Simulation summary

r²SCAN predicts that the (010) CaMgGe2O6 surface [C2/c] (terminated by 2 O, with Ca beneath, from the bulk band edges) has an IP of 7.67 eV.

r²SCAN gives the (0001) GaGeO3 surface [P-31m] (Ge-terminated, with 3 O beneath, from the bulk band edges) an IP of 6.54 eV.

HSE06 predicts that the (1-10) Rb2UO2Cl4·2H2O surface [P-1] (O-terminated, with H beneath, from the bulk band edges) has an IP of 7.92 eV.

r²SCAN+U predicts that the (001) surface of LuV2O6 [P-1] (ending in O over O and V, from the bulk band edges) has an IP of 6.26 eV.

HSE06 gives the (001) orthorhombic germanium monosulfide surface [Pnma] (S-terminated, with Ge beneath, from the bulk band edges) an IP of 5.79 eV. Measurements on GeS (orthorhombic (GeS-type, Pnma)) find an ionisation energy of 5.7 eV (photoemission).

HSE06 gives the (001) surface of potassium pentafluoroantimonate(III) [Cmcm] (terminated by 2 F, with K2SbF beneath, from the bulk band edges) an IP of 7.35 eV.

r²SCAN predicts that the (10-11) SrAs2O6 surface [P63/mcm] (O-terminated, with O and As beneath, from the bulk band edges) has an IP of 8.18 eV.

HSE06 predicts that the (110) MgV3O7 surface [Pnma] (O-terminated, with V and 2 O beneath, from the bulk band edges) has an IP of 7.22 eV.

r²SCAN+rVV10 predicts that the (010) surface of K2AgTaS4 [Fddd] (ending in 2 S over K2AgTa, from the bulk band edges) has an IP of 5.82 eV.

r²SCAN+rVV10 predicts that the (110) AgCd2AlSe4 surface [I-42m] (AgAlSe2-terminated, with Se beneath, from the bulk band edges) has an IP of 5.93 eV.

r²SCAN+rVV10 predicts that the (110) K3DyAs2S8 surface [C2/c] (K-terminated, with As beneath, from the bulk band edges) (remark: 4f levels left out) has an IP of 5.75 eV.

HSE06 predicts that the (10-11) huntite-type terbium iron borate surface (O-terminated, with O and B beneath, from the bulk band edges) (remark: 4f levels left out) has an IP of 8.10 eV.

HSE06 predicts that the (21-34) Mg3WO6 surface [R-3] (MgO-terminated, with MgO2 and MgW2O5 beneath, from the bulk band edges) has an IP of 7.82 eV.

r²SCAN gives the (10-10) silicon dioxide surface [P6322] (terminated by a half layer of O, with Si2O beneath, from the bulk band edges) an IP of 8.50 eV. Experiment gives SiO2 (amorphous) an ionisation energy of 9.4 eV.

HSE06 predicts that the (001) RhAsS surface [Pca21] (S-terminated, with Rh beneath, from the bulk band edges) has an IP of 5.74 eV.

HSE06 gives the (010) surface of SrPt2S4 [P21/m] (ending in half a plane of PtS2 over SrPtS2, PtS2 and SrPtS2, from the bulk band edges) an IP of 6.32 eV.

HSE06 predicts that the (001) AgZn2AlS4 surface [I-42m] (terminated by a half layer of Zn, with 2 S beneath, from the bulk band edges) has an IP of 6.36 eV.

HSE06 predicts that the (10-1) triclinic magnesium pyroborate surface (O-terminated, with Mg beneath, from the bulk band edges) has an IP of 7.48 eV.

HSE06 gives the (110) B2CS surface [I-42d] (B-terminated, with CS beneath, from the bulk band edges) an IP of 5.71 eV.

r²SCAN predicts that the (010) NaHgPO4 surface [Cmcm] (terminated by a half layer of O, with Hg beneath, from the bulk band edges) has an IP of 7.05 eV.

r²SCAN gives the (010) surface of In2Ti2O7 [C2/m] (ending in In over 2 O, from the bulk band edges) an IP of 7.33 eV.

HSE06 gives the (10-11) apatite-type Ba5Mn3O12F surface (terminated by a half layer of O, with Ba, a half layer of O and O beneath, from the bulk band edges) an IP of 5.53 eV.

r²SCAN+rVV10 predicts that the (010) Ba2SrAs4 surface [Fdd2] (BaAs-terminated, with SrAs2 beneath, from the bulk band edges) has an IP of 3.42 eV.

r²SCAN+U predicts that the (111) BaCaFeF7 surface [P2/c] (F-terminated, with 3 F beneath, from the bulk band edges) has an IP of 8.31 eV.